Calculated properties

compound, symmetry, method, result, experimental value
In3NPAs, P3m1, revPBE, c33 116.3 GPa; c44 23.81 GPa; isotropic Poisson ratio (VRH) 0.311; estimated Vickers hardness (empirical correlation) 3.781 GPa; polycrystalline longitudinal sound velocity 4.196 km s⁻¹; aggregate shear-wave velocity VS 2.199 km s⁻¹, -
Sr2Zn4TlIn, R-3m, PBE+D3, c33 54.84 GPa; c44 14.25 GPa; isotropic Poisson ratio (VRH) 0.322; polycrystalline longitudinal sound velocity 2.844 km s⁻¹; aggregate shear-wave velocity VS 1.458 km s⁻¹; Debye temperature derived from elastic moduli 170.2 K, -
InBNP, P-6m2, rVV10, c33 22.27 GPa; c44 2.39 GPa; isotropic Poisson ratio (VRH) 0.330, -
SrCaNCl, R3m, DFT-PBE, c33 95.89 GPa; c44 26.83 GPa, -
BaCaF4, R-3m, DFT-PBEsol, c33 118.7 GPa; c44 35.47 GPa, -
CdHfO3, R3c, DFT-PBEsol, c33 219.9 GPa; c44 79.04 GPa; isotropic Poisson ratio (VRH) 0.321; polycrystalline longitudinal sound velocity 5.635 km s⁻¹; aggregate shear-wave velocity VS 2.895 km s⁻¹; Debye temperature derived from elastic moduli 414.2 K, -
tetragonal BiOBr, P4/nmm, PBE+D3(BJ), c33 26.10 GPa; c44 20.71 GPa; isotropic Poisson ratio (VRH) 0.234, -
rhombohedral GeSe, R3m, DFT (LDA), c33 66.33 GPa; c44 48.10 GPa; isotropic Poisson ratio (VRH) 0.221; polycrystalline longitudinal sound velocity 4.237 km s⁻¹; aggregate shear-wave velocity VS 2.535 km s⁻¹; Debye temperature derived from elastic moduli 300.8 K, -
AlN, -, DFT-PBEsol, c33 355.6 GPa; c44 111.7 GPa; isotropic Poisson ratio (VRH) 0.253; estimated Vickers hardness (empirical correlation) 18.09 GPa; polycrystalline longitudinal sound velocity 10.55 km s⁻¹; aggregate shear-wave velocity VS 6.069 km s⁻¹, "C33 395 GPa (hexagonal, single crystal, 298 K), C44 118 GPa (hexagonal, single crystal, 298 K), Poisson's ratio 0.25 (ceramic, hot-pressed), Vickers hardness 1225 kgf/mm² (hexagonal), longitudinal speed of sound 10.92 km/s (single crystal, average of measured single-crystal elastic constants), transverse speed of sound 6333 m/s, or 6.333 km/s (wurtzite)"
Ba3ZrHf2O9, P4/mmm, DFT (LDA), c33 370.7 GPa; c44 93.89 GPa; isotropic Poisson ratio (VRH) 0.248; polycrystalline longitudinal sound velocity 6.467 km s⁻¹; aggregate shear-wave velocity VS 3.742 km s⁻¹; Debye temperature derived from elastic moduli 512.2 K, -
wurtzite InP, -, DFT (LDA), c33 140.5 GPa; c44 27.98 GPa; isotropic Poisson ratio (VRH) 0.296; estimated Vickers hardness (empirical correlation) 5.126 GPa; polycrystalline longitudinal sound velocity 4.879 km s⁻¹; aggregate shear-wave velocity VS 2.627 km s⁻¹, "InP (F-43m): Poisson's ratio 0.36, longitudinal speed of sound 5.16 km/s; InP (zincblende, F-43m): Knoop hardness 535 kgf/mm² (300 K), transverse speed of sound 3.1 km/s (300 K)"
Ge, P43212, DFT-PBE, c33 73.01 GPa; c44 43.42 GPa; isotropic Poisson ratio (VRH) 0.181; estimated Vickers hardness (empirical correlation) 6.327 GPa; polycrystalline longitudinal sound velocity 4.383 km s⁻¹; aggregate shear-wave velocity VS 2.736 km s⁻¹, "Ge (Fd-3m): Poisson's ratio 0.28, Knoop hardness 7.65 GPa, longitudinal speed of sound 5400 m/s (low frequency); Ge (cubic, Fd-3m): transverse speed of sound 3.2 km/s"
AlBNAs, R3m, DFT-PBEsol, c33 349.3 GPa; c44 70.64 GPa, -
Ba2TiO4, I4/mmm, optB88-vdW, c33 160.9 GPa; c44 43.59 GPa, -
Cu2AlGaO4, P-3m1, DFT-PBE, c33 485.6 GPa; c44 33.81 GPa; isotropic Poisson ratio (VRH) 0.313; polycrystalline longitudinal sound velocity 6.728 km s⁻¹; aggregate shear-wave velocity VS 3.509 km s⁻¹; Debye temperature derived from elastic moduli 528.1 K, -
CaTiO2S, P4/mmm, DFT-PBE, c33 163.1 GPa; c44 43.31 GPa; isotropic Poisson ratio (VRH) 0.248; polycrystalline longitudinal sound velocity 8.002 km s⁻¹; aggregate shear-wave velocity VS 4.634 km s⁻¹; Debye temperature derived from elastic moduli 620.7 K, -